DFT results

At the rigid-ion Morse (force field) level, Sn3GeO8 (Pmmm) (+0.5% biaxial strain in the (010) plane) shows a mean atomic volume of 11.4 Å³/atom. At the rVV10 level, CH4N2Se (Pmc21) shows a mean atomic volume of 11.8 Å³/atom. At the MACE-MPA-0 (machine-learned potential) level, Ir8CuAg (P4/m) shows a mean atomic volume of 14.3 Å³/atom. According to HSE06, Ba2CaS3 (P-3m1) has a mean atomic volume of 29.4 Å³/atom. According to PBEsol, Zr4NbC3N2 (R-3m) has a mean atomic volume of 12.0 Å³/atom. According to r2SCAN, Ba2HgSbBi (Cmc21) has a mean atomic volume of 39.1 Å³/atom. At the PBEsol level, BaCoO2 (Cmme) shows a mean atomic volume of 14.2 Å³/atom. Measurements on BaCoO2 (P3121) find a volume of 16.62 Å³/atom (diffraction). According to MACE-MPA-0 (machine-learned potential), SrSnSb2O8 (C2/m) has a mean atomic volume of 16.1 Å³/atom. According to r2SCAN, CoNi2InSb (P-6m2) (uniaxial [1-100] strain of -1.5%) has a mean atomic volume of 15.2 Å³/atom. According to SevenNet-0 (machine-learned potential), W2B3 (Imm2) has a mean atomic volume of 10.0 Å³/atom. At the PET-MAD-S 1.6 (machine-learned potential) level, TaNbC2 (C2/m) shows a mean atomic volume of 11.2 Å³/atom. At the PET-MAD-S 1.6 (machine-learned potential) level, Pd6PTe2 (I4mm) shows a mean atomic volume of 18.2 Å³/atom.